{"compound": "Hf₅Cr", "space_group": "Cmmm", "method": "r²SCAN", "remark": "without LO-TO splitting", "highest phonon wavenumber at q = 0 (without LO–TO splitting) [cm-1]": 234}
{"compound": "CuAg₃", "space_group": "Pm3̄m", "method": "EAM (force field)", "remark": "without LO-TO splitting", "highest phonon wavenumber at q = 0 (without LO–TO splitting) [cm-1]": 187}
{"compound": "Ba₂CaS₃", "space_group": "Immm", "method": "GGA-PBEsol", "remark": "without LO-TO splitting", "highest phonon wavenumber at q = 0 (without LO–TO splitting) [cm-1]": 229}
{"compound": "Ga₄AlBN₆", "space_group": "R3", "system": "at 2 gigapascals", "method": "HSE06", "remark": "without LO-TO splitting", "highest phonon wavenumber at q = 0 (without LO–TO splitting) [cm-1]": 818}
{"compound": "SrPdAuSi₂", "space_group": "I4̄m2", "system": "under uniaxial strain of +1.2% in the [110] direction", "method": "MACE-MPA-0 (machine-learned potential)", "remark": "without LO-TO splitting", "highest phonon wavenumber at q = 0 (without LO–TO splitting) [cm-1]": 314}
{"compound": "MgHg4SeTe4", "space_group": "Imm2", "system": "at 4 GPa", "method": "GGA-PBEsol", "remark": "without LO-TO splitting", "highest phonon wavenumber at q = 0 (without LO–TO splitting) [cm-1]": 318}
{"compound": "YTaGe", "space_group": "P4/nmm", "method": "HSE06", "remark": "without LO-TO splitting", "highest phonon wavenumber at q = 0 (without LO–TO splitting) [cm-1]": 213}
{"compound": "Al₂PAs", "space_group": "P3m1", "system": "at 2 gigapascals", "method": "r²SCAN", "remark": "without LO-TO splitting", "highest phonon wavenumber at q = 0 (without LO–TO splitting) [cm-1]": 431}
{"compound": "Nb₄B₂SnSe", "space_group": "P6̄m2", "method": "MACE-MPA-0 (machine-learned potential)", "remark": "without LO-TO splitting", "highest phonon wavenumber at q = 0 (without LO–TO splitting) [cm-1]": 443}
{"compound": "BaSr3O4", "space_group": "Pm-3m", "system": "-2% biaxial strain in the (001) plane", "method": "SevenNet-0 (machine-learned potential)", "remark": "without LO-TO splitting", "highest phonon wavenumber at q = 0 (without LO–TO splitting) [cm-1]": 306}
{"compound": "Ag10PtAu", "space_group": "Fmmm", "system": "-1.5% biaxial strain in the (100) plane", "method": "GGA-PBEsol", "remark": "without LO-TO splitting", "highest phonon wavenumber at q = 0 (without LO–TO splitting) [cm-1]": 185}
{"compound": "SrBi2S6", "space_group": "P-31m", "method": "SevenNet-l3i5 (machine-learned potential)", "remark": "without LO-TO splitting", "highest phonon wavenumber at q = 0 (without LO–TO splitting) [cm-1]": 264}
{"compound": "Ag2BiAsO6", "space_group": "C2", "method": "optPBE-vdW", "remark": "without LO-TO splitting", "highest phonon wavenumber at q = 0 (without LO–TO splitting) [cm-1]": 578}
{"compound": "kesterite CZTS", "system": "under uniaxial strain of +2% in the [001] direction", "method": "HSE12s", "remark": "without LO-TO splitting", "highest phonon wavenumber at q = 0 (without LO–TO splitting) [cm-1]": 359, "experiment": "unstrained Cu2ZnSnS4 (I-4): highest zone-centre phonon 352 cm⁻¹ (single crystal, polarised Raman scattering)"}
{"compound": "Ge4RuP4", "space_group": "P1", "system": "+1.5% biaxial strain in the (001) plane", "method": "r²SCAN", "remark": "without LO-TO splitting", "highest phonon wavenumber at q = 0 (without LO–TO splitting) [cm-1]": 409}
{"compound": "Ca₃BN₃", "space_group": "P4/mmm", "method": "HSE06", "remark": "without LO-TO splitting", "highest phonon wavenumber at q = 0 (without LO–TO splitting) [cm-1]": 1742}
{"compound": "Co2Pt2IrAl", "space_group": "P4mm", "system": "on the lattice of Co2Pt2NiAl", "method": "r²SCAN", "remark": "without LO-TO splitting", "highest phonon wavenumber at q = 0 (without LO–TO splitting) [cm-1]": 361}
{"compound": "SrZrAu₂", "space_group": "P4/mmm", "system": "lattice fixed to that of SrZrPd₂", "method": "GGA-PBEsol", "remark": "without LO-TO splitting", "highest phonon wavenumber at q = 0 (without LO–TO splitting) [cm-1]": 175}
{"compound": "Hf₂Ta₃Pt", "space_group": "R3̄m", "method": "GGA-PBEsol", "remark": "without LO-TO splitting", "highest phonon wavenumber at q = 0 (without LO–TO splitting) [cm-1]": 250}
{"compound": "V₂WIn", "space_group": "P4/mmm", "method": "HISS", "remark": "doubtful: a missing or small moment may come from starting with too little spin, or none; without LO-TO splitting", "highest phonon wavenumber at q = 0 (without LO–TO splitting) [cm-1]": 294}
{"compound": "WV₂C₂", "space_group": "R3̄m", "system": "lattice fixed to that of TiV₂C₂", "method": "r²SCAN", "remark": "without LO-TO splitting", "highest phonon wavenumber at q = 0 (without LO–TO splitting) [cm-1]": 649}
{"compound": "Nb₃Cu", "space_group": "Cmmm", "method": "PET-OMAD-S (machine-learned potential)", "remark": "without LO-TO splitting", "highest phonon wavenumber at q = 0 (without LO–TO splitting) [cm-1]": 225}
{"compound": "LaPdGa₂Si", "space_group": "I4mm", "method": "PET-MAD-S 1.6 (machine-learned potential)", "remark": "without LO-TO splitting", "highest phonon wavenumber at q = 0 (without LO–TO splitting) [cm-1]": 326}
{"compound": "GaAl3N3P", "space_group": "Cm", "system": "+3% biaxial strain in the (010) plane", "method": "PET-MAD-S 1.6 (machine-learned potential)", "remark": "without LO-TO splitting", "highest phonon wavenumber at q = 0 (without LO–TO splitting) [cm-1]": 655}
{"compound": "Ag₂InSnSb₂", "space_group": "R3m", "method": "r²SCAN", "remark": "without LO-TO splitting", "highest phonon wavenumber at q = 0 (without LO–TO splitting) [cm-1]": 133}
{"compound": "SrCaSc₄O₈", "space_group": "F4̄3m", "method": "r²SCAN", "remark": "without LO-TO splitting", "highest phonon wavenumber at q = 0 (without LO–TO splitting) [cm-1]": 648}
{"compound": "YZrIr2Al", "space_group": "I-4m2", "system": "+2.4% uniaxial strain along [001], other dimensions held", "method": "HSE06", "remark": "without LO-TO splitting", "highest phonon wavenumber at q = 0 (without LO–TO splitting) [cm-1]": 339}
{"compound": "Heusler Fe₂MnGa", "method": "SevenNet-l3i5 (machine-learned potential)", "remark": "not the ground state; without LO-TO splitting", "highest phonon wavenumber at q = 0 (without LO–TO splitting) [cm-1]": 264}
{"compound": "MoSnO₄", "space_group": "P2₁3", "method": "r²SCAN", "remark": "without LO-TO splitting", "highest phonon wavenumber at q = 0 (without LO–TO splitting) [cm-1]": 933, "experiment": "MoSnO4 (P213): highest zone-centre phonon 911 cm⁻¹ (nanostructure, Raman)"}
{"compound": "ScGeSbSe₄", "space_group": "R3m", "method": "r2SCAN+rVV10", "remark": "without LO-TO splitting", "highest phonon wavenumber at q = 0 (without LO–TO splitting) [cm-1]": 281}
{"compound": "Sn₃Ge₅", "space_group": "P4̄m2", "method": "GFN1-xTB (tight binding)", "remark": "without LO-TO splitting", "highest phonon wavenumber at q = 0 (without LO–TO splitting) [cm-1]": 233}
{"compound": "strontium aluminum niobate (Sr₂AlNbO₆)", "space_group": "I4/m", "system": "under uniaxial strain of +1.2% in the [110] direction", "method": "r²SCAN", "remark": "doubtful; without LO-TO splitting", "highest phonon wavenumber at q = 0 (without LO–TO splitting) [cm-1]": 844}